| formula | symmetry | system | experimental value | functional | remark | result |
|---|---|---|---|---|---|---|
| ordered In0.5Al0.5YN2 | No. 82 | - | - | WC | without LO-TO splitting | highest optical phonon frequency at Γ 614 cm⁻¹ |
| alpha-stannous sulfide | No. 62 | - | smallest direct gap = 1.3 eV (alpha-SnS, orthorhombic Pnma, single crystal, 300 K, spectroscopic ellipsometry) | GW (G0W0@HSE06) | doubtful: the result may owe much to the strain of another method's geometry | calculated lowest direct band-gap energy E_dir 1.799 eV |
| HfSn2Te6 | No. 148 | at 2 GPa | - | HSE06+D3(BJ) | without LO-TO splitting | highest optical phonon frequency at Γ 195 cm⁻¹ |
| BePbSn2Te4 | P2/m | - | - | PET-OMAD-S (machine-learned potential) | - | lowest optical phonon frequency at Γ (imaginary shown as negative) -164.1 cm⁻¹ |